According to Boltzmann equation in r2SCAN+rVV10, PbSb2Te4 [No. 166] has a share of the lattice thermal conductivity that is tunnelling between modes at 300 K by the Boltzmann equation in r2SCAN of 18.00 %, a ratio of the best direction's lattice thermal conductivity to the worst's at 300 K by the Boltzmann equation in r2SCAN of 2.33, a lattice thermal conductivity in r2SCAN with dispersion forces at 300 K in the worst direction of 0.56 W/(m K), a mean width of the phonons, as a share of their frequency, in r2SCAN with dispersion forces at 300 K of 3.9 % and a mean lattice thermal conductivity at 300 K by the Boltzmann equation in r2SCAN of 1.06 W/(m K).
At the r²SCAN level, Rh2MoO6 [P42/mnm] shows a volume of 10.7 Å³/atom. As measured, Rh2MoO6 (P42/mnm) has a volume of 10.68 Å³/atom (diffraction).
According to HSE, Ba3Lu2O6 [No. 139] has a calculated band gap of 3.89 eV.
At the r²SCAN level, chalcopyrite MgSiP2 [No. 122] shows a density of 2.28 g/cm³, an energy above competing phases of -77 meV/atom and a cohesive energy of 3.81 eV/atom. When MgSiP2 (I-42d) is measured, the density is 2.3 g/cm³ (chalcopyrite, 298 K, X-ray).
At the r2SCAN+rVV10 level, HgZn2S3 [No. 9] shows a magnetic moment of 0.00 μB/atom.
At the r²SCAN level, Sc2CoIn [Fm-3m] shows a density of 5.63 g/cm³, an energy above competing phases of 85 meV/atom, a cohesive energy of 4.18 eV/atom and a states at Fermi level of 0.36 per eV per atom.
According to r²SCAN, RhSb2 [No. 14] has a volume of 22.2 Å³/atom. In the lab, it shows a volume of 21.58 Å³/atom (diffraction).
According to r2SCAN+rVV10, Rb2WO4 [No. 12] has a formation energy of -2.39 eV/atom.
According to Boltzmann equation in r2SCAN+rVV10, HgSnAs2 [No. 122] (remark: without scattering by electrons) has a ratio of the best direction's lattice thermal conductivity to the worst's at 300 K by the Boltzmann equation in r2SCAN of 1.02, a lattice thermal conductivity in its worst direction at 300 K by the Boltzmann equation in r2SCAN of 0.96 W/(m K) and a mean lattice thermal conductivity at 300 K by the Boltzmann equation in r2SCAN of 0.97 W/(m K).
At the r²SCAN level, ZrTiN2 [No. 123] shows a resistivity at 300 K of a square wire 8 nm wide in r2SCAN, with any correction for spin-orbit coupling of 26.9 μΩ cm, a Drude lifetime of the electrons at 300 K in r2SCAN, with any correction for spin-orbit coupling of 3.2 fs, a phonon-limited resistivity at 77 K by Ziman's formula in r2SCAN, with any correction for spin-orbit coupling of 3.18 μΩ cm, a plasma energy in r2SCAN, with any correction for spin-orbit coupling of 7.74 eV, a rise of the phonon-limited resistivity with temperature at 300 K in r2SCAN, with any correction for spin-orbit coupling of 0.394 % per K and a ratio of the highest to the lowest resistivity by direction in r2SCAN, with any correction for spin-orbit coupling of 1.22.
At the HSE level, zincblende MgSe shows a calculated least direct gap of 3.62 eV. Measurements on it find a band gap of 4.05 eV (zinc blende, 300 K).
According to r²SCAN, the (102) surface plane of BaZnSbF [No. 129] has an ionization potential of 3.34 eV.
According to the Boltzmann equation for a metal (on r2SCAN's electron-phonon coupling, with PBEsol's spin-orbit correction), Sr3Au4Si4 [No. 71] has a mean free path of electrons at 300 K in r2SCAN, with any correction for spin-orbit coupling of 4.4 nm, a phonon-limited resistivity at 300 K of 46.43 μΩ cm, a resistivity at 300 K of a square wire 8 nm wide in r2SCAN, with any correction for spin-orbit coupling of 48.7 μΩ cm, a Drude lifetime of the electrons at 300 K in r2SCAN, with any correction for spin-orbit coupling of 7.5 fs, a ratio of the highest to the lowest resistivity by direction in r2SCAN, with any correction for spin-orbit coupling of 1.88 and a phonon-limited resistivity at 300 K along the best direction in r2SCAN, with any correction for spin-orbit coupling of 34.84 μΩ cm.
According to r2SCAN+U with the gap of HSE06, with independent particles, Gd3CuO6 [No. 2] (gap: HSE06, wavelength: 419, period: 114, width: 34, height: 172) has a film's refractive index n at 419 nm of 2.68 and a film's extinction coefficient k at 419 nm of 0.60.
According to r²SCAN, Sc3NiC4 [No. 71] has a density of 4.52 g/cm³, an energy above competing phases of -11 meV/atom, a cohesive energy of 6.44 eV/atom and a states at Fermi level of 0.21 per eV per atom.
At the r2SCAN+rVV10 level, Y4P3S [I4/mmm] shows a shear modulus of 68 GPa and a Young's modulus of 164 GPa.